* D1a Ni4W, -1% uniaxial strain along [100]: PBEsol volume 11.2 Å³/atom; vs expt.: unstrained Ni4W (I4/m): volume = 11.67 Å³/atom (diffraction)
* Sn2Pb3S5 (space group Immm): PBEsol lowest optical phonon at the zone centre (negative if imaginary) -39.62 cm⁻¹
* Cu8Ag (space group I4/mmm): r2SCAN (remark: doubtful: the k-mesh, or the interpolation on it, may be too coarse) density of states within about 0.2 eV of the Fermi level 0.287 states/eV per atom
* InScAu2Si2 (space group P-6m2): PBEsol elastic constant C33 145.6 GPa, elastic constant C44 40.65 GPa, Poisson's ratio (Hill average) 0.302, longitudinal speed of sound in a polycrystal 4.300 km/s, transverse speed of sound in a polycrystal 2.292 km/s, elastic Debye temperature 291.3 K
* Cs2LiSbBr6 (space group Fm-3m): LDA calculated band gap 2.17 eV
* NbTa4CN4 (space group P3m1): PBEsol+DMFT largest lasting moment of a d shell in the paramagnet 0.070 μB, largest instantaneous moment of a d shell 1.621 μB, mass enhancement of the quasiparticles 1.029
* NbB4 (space group P63/mmc): LDA formation energy -0.24 eV/atom
* Ga2Te5 (digallium pentatelluride) (space group I4/m): MVS calculated band gap 1.84 eV; vs expt.: Ga2Te5 (I4/m): smallest direct gap = 1.36 eV (film, optical absorption corrected for scattering)
* MgPbSSe (space group P-4m2): PET-OMAD-S (machine-learned potential) lowest optical phonon at the zone centre (negative if imaginary) -56.16 cm⁻¹
* ScY3C2Te2 (space group P3m1): optB88-vdW density of states within about 0.2 eV of the Fermi level 0.193 states/eV per atom
* SnInHf4N2 (space group P-6m2): LDA calculated band gap 0.00 eV
* HgCN2 (mercury(II) cyanamide) (space group P21/c), -1.2% uniaxial strain along [001]: rVV10 energy relative to the unstrained cell 0.176 meV/atom, uniaxial stress, positive in tension -0.298 GPa